## Tl$_2$MnCr$_2$O$_6$ [Pnma]
r2SCAN+rVV10 results
computed electronic band gap: 0.28 eV

## Ac$_2$TiSeS$_4$ [P2$_1$], start: r²SCAN
GW (G₀W₀@r2SCAN) results
computed electronic band gap: 1.08 eV

## Tl2PdBrF3 [Amm2]
r2SCAN results
computed electronic band gap: 1.50 eV

## Zr$_2$HgS [R$\bar{3}$m]
r2SCAN results
computed electronic band gap: 0.00 eV

## MgInBr3 [Pnma]
HSE06 results
computed electronic band gap: 2.45 eV

## LaHfSbO$_6$ [P$\bar{3}$1c]
PBE results
computed electronic band gap: 3.49 eV

## Cu3In3SiSe8 [P-4]
HSE06 results
computed electronic band gap: 1.43 eV

## chalcopyrite CaGeN$_2$
GW (G₀W₀@r2SCAN) results
computed electronic band gap: 4.33 eV

## Cs$_2$Se$_3$ [Cmc2$_1$]
GW (G₀W₀@r2SCAN) results
computed electronic band gap: 2.28 eV

## Na$_3$Al$_2$Sn$_2$Sb [Cmcm]
r2SCAN+rVV10 results
computed electronic band gap: 0.00 eV

## CrFe$_2$As [Cmcm]
r2SCAN results
computed electronic band gap: 0.00 eV

## K3TaTe4 [I-43m]
PBE results
computed electronic band gap: 1.26 eV

## LiAlS$_2$ [I$\bar{4}$2d]
HSE06 results
computed electronic band gap: 4.59 eV

## AgBiCd$_2$Se$_4$ [P3m1]
HSE06 results
computed electronic band gap: 1.35 eV

## Cs2LiInF6 [Fm-3m]
HSE06 results
computed electronic band gap: 7.71 eV

## BaP$_2$O$_6$ [Pc]
r2SCAN results
computed electronic band gap: 6.10 eV

## PbAu$_2$F$_8$ [P422]
HSE06 results
computed electronic band gap: 3.85 eV

## Lu$_3$Ni$_2$TaO$_9$ [P2$_1$/c]
r2SCAN+U results
computed electronic band gap: 3.65 eV

## BiHfTaS$_6$ [R3]
r2SCAN+rVV10 results
computed electronic band gap: 1.49 eV

## CaIn$_2$S$_4$ [R$\bar{3}$m]
r2SCAN+rVV10 results
computed electronic band gap: 0.95 eV
experimental value: CaIn2S4 (Fd-3m): band gap = 1.98 eV

## ordered Rb$_{0.5}$K$_{0.5}$Fe$_2$O$_4$ [R3]
r2SCAN results
computed electronic band gap: 0.00 eV

## KSiF$_5$·H$_2$O [Cm]
HSE06 results
computed electronic band gap: 9.52 eV

## Rb$_3$As$_7$ [R3m]
HSE06 results
computed electronic band gap: 1.62 eV

## PbHfO$_3$ [R3c]
HSE06 results
computed electronic band gap: 4.17 eV
experimental value: PbHfO3 (perovskite, Pbam): band gap = 3.4 eV (optical measurement)